| crystal | space group | system | measured | theory | remark | ionisation energy [eV] |
|---|---|---|---|---|---|---|
| AgCd2BS4 | I-42m | (102) surface | - | DFT (r2SCAN) | - | 5.8 |
| Ca3SbBO3(11-28) surface | P63/mmc | - | - | DFT (r2SCAN) | - | 3.7 |
| ThPdSe2(11-1) surface | P21/c | - | - | DFT (r2SCAN) | - | 5.2 |
| LiGdMo2O8 (lithium gadolinium double molybdate) | P2/c | (100) slab | - | DFT (r2SCAN) | - | 7.5 |
| In3GaP4 | P-4m2 | (114) surface | - | r2SCAN+rVV10 | - | 5.5 |
| MgK2Ge(100) surface | Cmcm | - | - | DFT (r2SCAN) | - | 2.1 |
| ZnHgSi2As4(100) surface | I-4 | - | - | DFT (r2SCAN) | - | 5.2 |
| Pb3Hf2O10 | Pbcn | (510) surface | - | DFT (r2SCAN) | - | 7.2 |
| NdVO4 (neodymium orthovanadate) | P21/c | (110) slab | - | DFT (r2SCAN) | 4f levels left out | 7.4 |
| zinc-blende ZnS(110) surface | F-43m | - | ionisation energy 7.5 eV ((110) face, photoemission) | DFT (r2SCAN) | - | 6.3 |
| LiB4N4(201) surface | C2/m | - | - | r2SCAN+rVV10 | - | 5.1 |
| ZrSb2O7(110) surface | C2/c | - | - | DFT (r2SCAN) | - | 7.6 |
| Sc2TeS2(013) surface | Fddd | - | - | DFT (r2SCAN) | - | 5.4 |
| LaRb2Sb4O12F(0001) surface | R-3 | - | - | r2SCAN+rVV10 | - | 5.6 |
| Ir15TbLa16O48(01-1) surface | P-1 | - | - | DFT (r2SCAN) | 4f levels left out | 3.2 |
| Ba2NiH4 | Pnma | (001) surface, no spin | - | r2SCAN+rVV10 | - | 2.0 |